AgBSe2 (Cc); r²SCAN+rVV10; ΔH_f -0.13 eV/atom
hcp rhenium; r2SCAN meta-GGA; mean atomic volume 14.7 Å3/atom; vs measured: volume 14.71 Å³/atom (diffraction)
Sr24ZrSn3O32 (Pm-3m); r²SCANh; ΔH_f -2.88 eV/atom
MnSnI4 (C2/m); r²SCAN+rVV10; shear modulus G 9 GPa; Young's modulus (Y) 23 GPa
Sc20O19 (120) (I4/m); r2SCAN meta-GGA (remark: on (120), nearest to Sc); dissociative adsorption barrier of gas-phase H2 (r2SCAN) 0.001 eV
Sb8Se9S3 (P-1), Pt on Sb's site; the study of a defect (r²SCAN+rVV10, against HSE06's band edges); formation energy of the defect with the Fermi level at mid-gap, under growth conditions that favour it 1.08 eV
RbC4O3N2H4Br (P2_1/c); r2SCAN meta-GGA; bulk modulus 14 GPa
diindium pentatelluride(II), interstitial H; r²SCAN+rVV10, against HSE06's band edges; deepest defect level measured from the nearest band edge 0.46 eV; donor ionization energy 0.46 eV; E_A − E_V 0.90 eV; ΔE_form(H_i, q = +1) at the VBM 0.67 eV